DFT results

We ran r²SCAN+rVV10 on beta-CdIn₂Se₄ in I-4 (remark: without LO-TO splitting) and found that its highest Γ-point phonon frequency is 220 cm⁻¹.
When WO₃ in P6mm is calculated with DFT-HSE06, the computed lowest direct bandgap is 4.22 eV. In the lab, WO3 (P21/c) shows a smallest direct gap of 3.5 eV (direct optical gap, photoelectrochemical).
When TaNiB₂ in Pnma is calculated with DFT-r2SCAN, the volume is 9.5 A^3/atom. In experiments on it, the volume is 9.58 Å³/atom (diffraction).
When Li₄CdP₂ in R-3m is calculated with r²SCAN+rVV10, the static εr is 9.0.